In experiments on InAs (wurtzite, P63mc), the band gap is 0.48 eV (nanostructure, 10 K, polarized photocurrent spectroscopy). PBEsol predicts that wurtzite indium arsenide(10-10) surface (space group P63mc, No. 186) (11.2 Å thick layer) has a theoretical E_g^dir of 0.574 eV.